{"compound": "D023 zirconium trialuminide", "method": "PET-OMat (a learned potential that was trained on PBE), at its own relaxed structure and not DFT's", "volume per atom [Å³/atom]": 17.4, "expt.": "volume = 17.28 Å³/atom (diffraction)"}
{"compound": "Ru2VGe", "space_group": "Fm-3m", "method": "revPBE+D3", "remark": "in its own antiferromagnetic order", "magnetic moment per atom [μB per atom]": 0.00}
{"compound": "paratellurite (tellurium dioxide)", "method": "rVV10", "lattice parameter a [Å]": 4.918, "c-axis lattice parameter [Å]": 7.590, "expt.": "a = 4.81, c = 7.613 Å (paratellurite, tetragonal)"}
{"compound": "K2Mg(CO3)2", "space_group": "R-3m", "method": "HSE06+D3", "lattice parameter a [Å]": 5.120, "c-axis lattice parameter [Å]": 17.044, "expt.": "a = 5.155, c = 17.31 Å (298 K, synchrotron powder XRD)"}
{"compound": "indium phosphide (InP)", "method": "LDA", "zone-center TO phonon frequency [cm-1]": 304, "expt.": "zone-centre TO phonon = 304 cm⁻¹ (300 K, Raman)"}
{"compound": "palmierite-type barium orthovanadate", "method": "PBE", "remark": "the highest of several in any direction", "long-wavelength LO phonon frequency ω_LO [cm-1]": 902}
{"compound": "BiPS4", "space_group": "Ibca", "method": "vdW-DF3-opt2", "E_f [eV per atom]": -0.34}
{"compound": "C14 CaMg2", "method": "HSE06", "lattice parameter a [Å]": 6.220, "c-axis lattice parameter [Å]": 10.211, "expt.": "a = 6.23, c = 10.12 Å (C14)"}
{"compound": "europium iron garnet (Eu3Fe5O12)", "space_group": "Ia-3d", "method": "r2SCAN+D4", "c33 [GPa]": 258, "c44 [GPa]": 69.0, "c66 [GPa]": 69.0, "expt.": "C44 = 76.2 GPa (ultrasonic velocities)"}
{"compound": "C54 titanium disilicide", "method": "HSE06+D3", "lattice parameter a [Å]": 4.691, "b lattice parameter [Å]": 8.057, "c-axis lattice parameter [Å]": 8.363, "expt.": "a = 4.8, b = 8.27, c = 8.55 Å (quoted from Rosenkranz and Frommeyer, on the paper's own axes)"}
{"compound": "AlCu2Mn Heusler alloy", "space_group": "Fm-3m", "method": "optB88-vdW", "magnetic moment per atom [μB per atom]": 0.87, "expt.": "saturation moment per atom = 0.95 μB (moment per Mn)"}
{"compound": "Ba2BiFeS5", "space_group": "Pnma", "method": "B3LYP", "Θ_D [K]": 206}
{"compound": "perovskite KMgF3", "space_group": "Pm-3m", "method": "BEEF-vdW", "c33 [GPa]": 115, "c44 [GPa]": 44.4, "c66 [GPa]": 44.4, "expt.": "C44 = 49.83 GPa"}
{"compound": "rock-salt LaTe", "space_group": "Fm-3m", "method": "HSEsol", "c33 [GPa]": 168, "c44 [GPa]": 8.3, "c66 [GPa]": 8.3}
{"compound": "ilmenite magnesium titanate", "system": "at the r²SCAN equilibrium geometry", "method": "B3LYP", "theoretical minimum vertical gap between the valence and conduction bands [eV]": 5.58, "expt.": "band gap = 3.7 eV (298 K)"}
{"compound": "molybdenum tribromide (MoBr3)", "space_group": "Pmmn", "method": "LAK", "spin moment at the Mo site [Bohr magnetons]": 2.13}